DFT results

[PET-OMat-S (machine-learned potential)] Hf4Mn in I4/m: energy of formation = -0.1 eV/atom
[r2SCAN] TaNb2W2Ru in Cmmm: volume = 16 Å³/atom
[PBEsol] LaIrSiC in P4/nmm: volume = 17 Å³/atom
[r2SCAN] Sr4BrCl7 in P-43m: mean electron mass = 0.39 m_e
[HSE06] HfWIn4 in F-43m: density of states within about 0.2 eV of the Fermi level = 0.716 states/eV per atom
[r2SCAN] HfRhIrSn in F-43m: volume = 17 Å³/atom
[PET-OMAD-S+D3(BJ) (machine-learned potential)] ZrPt2S2Se4 in Cm: energy of formation = -0.7 eV/atom
[PBEsol] L12 VIr3: volume = 14 Å³/atom; vs measured: volume = 13.83 Å³/atom (diffraction)
[MACE-MPA-0 (machine-learned potential)] Mn2Fe4Al3Sn3 in Imm2: transverse speed of sound in a polycrystal = 2.660 km/s, elastic Debye temperature = 344.9 K
[N12] BeZnSi2As4 in I-4: lowest optical phonon at the zone centre (negative if imaginary) = 98.94 cm⁻¹
[AM05] ideal β-cristobalite gallium phosphate: computed smallest direct gap = 4.628 eV; vs measured: GaPO4 (P3121): band gap = 7.1 eV
[PBEsol] MgZn3O4 in Cmmm, uniaxially strained by -3.6% along [100], zero transverse strain: computed smallest direct gap = 1.535 eV; vs measured: MgZn3O4 (alloy, P63mc): band gap = 3.83 eV (film, optical absorption)